First-principles data

1. HfOs in Pm-3m, -2% biaxial strain in the (111) plane: PBE a-axis lattice constant 3.232 Å, volumetric mass density 18.15 g/cm3, average nearest-neighbor distance 2.774 Å, shortest bond length from Os to its first coordination sphere 2.774 Å, longest center-to-vertex distance in the Os coordination polyhedron 2.871 Å, lattice strain perpendicular to the (111) planes 1.875 %; vs observed: unstrained HfOs (CsCl type, Pm-3m): a = 3.239 Å
2. In3GaP2As2 in Cm, -2% biaxial strain in the (001) plane: PBE a-axis lattice constant 13.74 Å, unit-cell parameter b 4.125 Å, unit-cell edge length c 7.404 Å, volumetric mass density 5.015 g/cm3, average nearest-neighbor distance 2.514 Å, shortest bond length from Ga to its first coordination sphere 2.436 Å
3. Ti5V2C2N5 in R3m, -3% biaxial strain in the (0001) plane: PBE a-axis lattice constant 2.907 Å, unit-cell edge length c 52.27 Å, volumetric mass density 5.670 g/cm3, average nearest-neighbor distance 2.078 Å, shortest bond length from N to its first coordination sphere 2.064 Å, longest center-to-vertex distance in the N coordination polyhedron 2.127 Å
4. ZnSnO3 in C2/m: PBEsol a-axis lattice constant 11.13 Å, unit-cell parameter b 3.219 Å, unit-cell edge length c 8.184 Å, volumetric mass density 5.709 g/cm3, average nearest-neighbor distance 1.982 Å, ∠(a, c) of the conventional cell 112.9 °
5. GeSiN2O in Cm, +0.5% uniaxial deformation along [100]: PBEsol a-axis lattice constant 5.674 Å, unit-cell parameter b 9.130 Å, unit-cell edge length c 5.006 Å, volumetric mass density 3.707 g/cm3, average nearest-neighbor distance 1.721 Å, shortest bond length from N to its first coordination sphere 1.724 Å
6. Ag2Co2Ge2O7 in Ama2: PBE+U a-axis lattice constant 14.43 Å, unit-cell parameter b 9.722 Å, unit-cell edge length c 5.252 Å
7. Ag3Cu3Sn2 in Pmm2, (100) biaxial strain, ε = -0.5%: PBEsol a-axis lattice constant 4.515 Å, unit-cell parameter b 5.772 Å, unit-cell edge length c 4.932 Å, volumetric mass density 9.709 g/cm3, average nearest-neighbor distance 2.729 Å, shortest bond length from Sn to its first coordination sphere 2.704 Å
8. GeSiO4 in C2, +1.5% uniaxial strain along [001]: r2SCAN a-axis lattice constant 12.56 Å, unit-cell parameter b 5.054 Å, unit-cell edge length c 8.643 Å, volumetric mass density 2.731 g/cm3, average nearest-neighbor distance 1.656 Å, shortest bond length from Si to its first coordination sphere 1.612 Å
9. AuCu6 in R-3m, -0.5% uniaxial strain along [0001]: PBEsol a-axis lattice constant 2.634 Å, unit-cell edge length c 43.18 Å, volumetric mass density 11.10 g/cm3, average nearest-neighbor distance 2.509 Å, shortest bond length from Au to its first coordination sphere 2.634 Å, longest center-to-vertex distance in the Au coordination polyhedron 2.728 Å
10. Ca4RuMnO8 in P4/mmm: PBE+U a-axis lattice constant 3.799 Å, unit-cell edge length c 12.09 Å
11. Pu2C3-type La2C3, -1% uniaxial deformation along [111]: PBE (remark: doubtful: the cells may differ in a second way, such as a distortion that only some of them made, so their differences needn't come from the stated change) a-axis lattice constant 8.822 Å, volumetric mass density 6.072 g/cm3, average nearest-neighbor distance 1.872 Å, mean strain normal to the load axis 0.583 %; vs observed: unstrained La2C3 (I-43d): a = 8.81 Å (300 K, time-of-flight neutron powder diffraction), density = 6.08 g/cm³
12. ordered W0.5Mo0.5N in Cm: PBEsol a-axis lattice constant 9.830 Å, unit-cell parameter b 5.679 Å, unit-cell edge length c 5.673 Å, volumetric mass density 12.91 g/cm3, average nearest-neighbor distance 2.142 Å, ∠(a, c) of the conventional cell 90.06 °
13. VSi5C6 in P-4m2, +1.5% uniaxial deformation along [001]: PBEsol a-axis lattice constant 3.083 Å, unit-cell edge length c 13.42 Å, volumetric mass density 3.429 g/cm3, average nearest-neighbor distance 1.897 Å, shortest bond length from C to its first coordination sphere 1.890 Å, longest center-to-vertex distance in the C coordination polyhedron 1.944 Å
14. TaSbO5 in I4mm: PBE a-axis lattice constant 5.334 Å, unit-cell edge length c 9.315 Å, volumetric mass density 4.795 g/cm3, average nearest-neighbor distance 1.914 Å
15. FeNiSiO4 in Pnma: PBE+U a-axis lattice constant 10.52 Å, unit-cell parameter b 6.108 Å, unit-cell edge length c 4.778 Å
16. Mo2Fe21C6 in Fm-3m: PBE a-axis lattice constant 10.46 Å; vs observed: a = 10.63 Å (Cr23C6 type)